Computed values

- zinc blende aluminium arsenide (F-43m), +0.5% (111) biaxial strain: DFT-PBEsol cell volume per atom 23.1 Å³ per atom [measured: unstrained AlAs (F-43m): volume 22.67 Å³/atom (diffraction)]
- barium monoxide (P6_3/mmc): DFT-PBEsol cell volume per atom 24.1 Å³ per atom